DFT results

[PET-MAD-S 1.6 (machine-learned potential)] Zr4AlCdC2 [P-6m2]: bulk elastic modulus = 110 GPa
[SevenNet-l3i5 (machine-learned potential)] BaTi2GaO6 [Cm]: bulk elastic modulus = 114 GPa
[r²SCAN] Cr2O3 [Immm], spins 120° spiral: total magnetic moment per atom = 0.00 μ_B/atom
[rev-vdW-DF2] Fe2WMoS8 [Imm2]: formation energy = -0.72 eV per atom
[r2SCAN+D3(BJ)] beta-krypton difluoride [P4_2/mnm], under 2 GPa: atomic volume = 17.8 A^3/atom
[SOGGA] LaNi4Ge [Cmmm] (remark: doubtful: it includes the strain energy of another functional's geometry): formation energy = -0.49 eV per atom
[GGA-PBEsol] Sc3IrRhSn [I4/mmm]: formation energy = -0.88 eV per atom
[HSE] cubic perovskite lanthanum ferrite: largest single-site spin moment (m_max) = 4.157 Bohr magnetons; vs measured: LaFeO3 (orthorhombic perovskite, Pnma): ordered moment 4.6 μB (for Fe)
[HSE06+D3(BJ)] BiSb5Te9 [P3m1]: calculated VBM–CBM gap = 0.47 eV
[EAM (force field)] Mg2NiAl [P6_3/mmc], -0.75% uniaxial strain parallel to [1-100]: E(ε) − E(0) = 0.102 meV per atom, applied uniaxial stress (σ > 0 for tension) = -0.222 GPa
[N12-SX] Mo3WTe2S2Se4 [Pm]: calculated minimum vertical band gap = 0.794 eV
[r²SCAN] cinnabar cadmium telluride, +3% shear, axes [11-20] and [1-100]: calculated minimum vertical band gap = 0.703 eV; vs measured: CdTe (F-43m): band gap 1.4 eV (p-type electrode)
[PET-OMat-S (machine-learned potential)] W3MoCu2Co10 [P4/mmm]: c44 = 158.0 GPa, Hill-averaged Poisson ratio = 0.292, polycrystalline longitudinal elastic wave velocity vl = 5.707 km/s, transverse sound velocity vt of the polycrystalline aggregate = 3.094 km/s, θD from the mean sound velocity = 451.0 K
[DFT-LDA] Na4Si3Ge [Pmm2]: electronic density of states near the Fermi level (within about 0.2 eV) = 0.263 states/eV per atom
[PBEsol+DMFT] Ag3Mn3VS8 [R-3m], biaxially strained by -0.75% in the (0001) plane: largest screened d-shell local moment in the paramagnetic phase = 3.450 Bohr magnetons, instantaneous d-shell moment (maximum over sites) = 3.653 Bohr magnetons
[HSE] Ag6Cu [R-3]: electronic density of states near the Fermi level (within about 0.2 eV) = 0.239 states/eV per atom, shear modulus (VRH average) = 19.34 GPa, aggregate Young's modulus Y (VRH) = 54.19 GPa, c11 = 133.8 GPa, c12 = 76.51 GPa, c13 = 63.30 GPa